Calculations on ZrZn2Ga in Fm-3m with PET-OMat-S (machine-learned potential) yield a volume of 17.2 Å³ per atom.

With GFN1-xTB (tight binding), we obtain for ordered GaP0.75As0.25 in P3m1, No. 156 (-1% biaxial strain in the (11-20) plane) an energy relative to the unstrained cell of 1.948 meV/atom and a mean in-plane stress, positive in tension of -1.381 GPa.

With DFT-r2SCAN, we obtain for MgIr3 in Imm2, No. 44 (at 3 GPa) a volume of 14.2 Å³ per atom.

With DFT-PBEsol, we obtain for Lu3Ni2O6 in I4/mmm, No. 139 (on the lattice of La3Ni2O6) (remark: doubtful) a net moment of 0.03 μB per atom.

Calculations on Ge3S2Te in P-3m1, No. 164 with PET-MAD-S 1.6 (machine-learned potential) yield a shear modulus (Hill average) of 38.30 GPa, a Young's modulus (Hill average) of 94.33 GPa, an elastic constant C11 of 108.8 GPa, an elastic constant C12 of 32.44 GPa, an elastic constant C13 of 40.06 GPa and an elastic constant C33 of 86.17 GPa.

With LAK, we obtain for ZrSi2C3 in Pmm2 a hole mass (harmonic mean over directions) of 0.838 m_e.

Calculations on Be2Al2Si2P3N3 in P1, No. 1 with DFT-r2SCAN yield a density of 2.874 g/cm³, a mean distance to the nearest neighbour of 1.892 Å, a lattice constant a of 5.672 Å, a lattice constant b of 5.787 Å, a lattice constant c of 6.197 Å and a mean distance from N to its 4 nearest neighbours of 1.879 Å.

Calculations on BaZnAl3 in I4mm, No. 107 with DFT-HSE06 (remark: without LO-TO splitting) yield a top optical phonon of 302 cm⁻¹.

Calculations on NbCo2Zn in Fm-3m, No. 225 (+1.2% biaxial strain in the (001) plane) with DFT-HSE06 (remark: doubtful; without LO-TO splitting) yield a top optical phonon of 232 cm⁻¹.

Calculations on MgCd2SeTe2 in Imm2, No. 44 with DFT-PBEsol (remark: doubtful) yield a mean electronic relative permittivity of 7.368 and a long-wavelength refractive index (mean over directions) of 2.714.

Calculations on PbSnSSe in R3m (at 4.5 GPa) with DFT-r2SCAN yield a lowest optical phonon at the zone centre (negative if imaginary) of 58.90 cm⁻¹.

Calculations on silicon monophosphide in P-3m1, No. 164 with r2SCAN+D3(BJ) yield a density of 2.402 g/cm³, a mean distance to the nearest neighbour of 2.256 Å, a lattice constant a of 3.520 Å, a lattice constant c of 7.610 Å and a shortest distance from Si to another atom of 2.256 Å. In the lab, SiP (Cmc21) shows a density of 2.4 g/cm³ (powder).

With DFT (LDA), we obtain for ordered In0.4Al0.6N in I-4m2, No. 119 a volume of 12.0 Å³ per atom.

Calculations on ordered ZnS0.25Se0.25Te0.5 in R3m, No. 160 with DFT-HSE06 yield a calculated smallest direct gap of 1.398 eV.

With DFT-PBEsol, we obtain for ordered In3SbSe1.5S0.5 in Amm2, No. 38 a volume of 25.1 Å³ per atom.

With DFT-r2SCAN, we obtain for RbRhTe2 in R-3m, No. 166 a calculated band gap of 0.78 eV.

Calculations on YCoNiB2 in I-4m2, No. 119 with AM05 yield a calculated band gap of 0.00 eV.

With DFT-r2SCAN, we obtain for YTi2Ga4 in I4/mmm a lattice constant a of 6.717 Å, a lattice constant c of 5.449 Å, a density of 6.261 g/cm³ and a mean distance to the nearest neighbour of 2.698 Å. As measured, YTi2Ga4 (I4/mmm) has a = 6.712, c = 5.484 Å (diffraction).

Calculations on ordered Zn0.4Cd0.6S0.4Te0.6 in Imm2, No. 44 with PET-MAD-S 1.6 (machine-learned potential) yield a bulk modulus of 48 GPa.

Calculations on Ta2WRu in Fm-3m, No. 225 with rSCAN yield a volume of 16.2 Å³ per atom.

Calculations on cubic perovskite cesium magnesium trichloride in Pm-3m, No. 221 with DFT (LDA) yield a volume of 24.2 Å³ per atom.

Calculations on Ni4AgAl5 in P4/mmm, No. 123 with DFT-r2SCAN yield a calculated band gap of 0.00 eV.

With HISS, we obtain for NbIr4 in I4/m a bulk modulus of 366 GPa.

With DFT-r2SCAN, we obtain for zincblende zinc telluride (+3% shear strain between [001] and [110]) an energy relative to the unstrained cell of 2.704 meV/atom and a shear stress of 1.010 GPa.

Calculations on SrPtAl2 in R-3m, No. 166 with HISS yield a volume of 23.0 Å³ per atom.

With DFT-r2SCAN, we obtain for Ca4Pt in Pm-3m, No. 221 a density of states within about 0.4 eV of the Fermi level of 0.628 states/eV per atom and a highest zone-centre vibration of the computed cell of 255.5 cm⁻¹.

With SevenNet-0 (machine-learned potential), we obtain for CsK3H4S4 in R3m an elastic Debye temperature of 149.8 K.

Calculations on ordered BaTeSe1.5S0.5 in Fmm2, No. 42 with PET-OMAD-S (machine-learned potential) (remark: doubtful: the cell and its end members may not have kept one structure) yield an energy of mixing from BaTeSe2 and BaTeS2 in the P4mm structure of 5.688 meV/atom.

Calculations on ordered Mg0.5Hg0.25Zn0.25S in P3m1, No. 156 with DFT-HSE06 yield a calculated band gap of 2.17 eV.

With DFT-HSE06, we obtain for MgCd3HgS5 in R3m a calculated band gap of 1.66 eV.

With DFT-HSE06, we obtain for WTi2TaC4 in R3m, No. 160 a calculated band gap of 0.00 eV.

With WC, we obtain for Mn2Fe2HfZrSi4 in C222 (remark: doubtful: it includes the strain energy of another functional's geometry) an energy of formation of -0.62 eV per atom.